Within r²SCAN+rVV10, orthorhombic K1 Mn1 Pu1 S3 [Cmcm, No. 63] is found to have a volume of 25.4 Å³/atom.
Within DFT-r2SCAN, tetragonal Hf3 In1 Tc2 [P4/mmm, No. 123] is found to have a volume of 18.8 Å³/atom.
Within DFT-r2SCAN, hexagonal Al3 C3 Dy1 [P6₃/mmc, No. 194] is found to have a volume of 12.5 Å³/atom.
Within DFT-r2SCAN, GdCu2In [Fm-3m] is found to have a volume of 18.3 Å³/atom. In experiments on it, the volume is 18.31 Å³/atom (diffraction).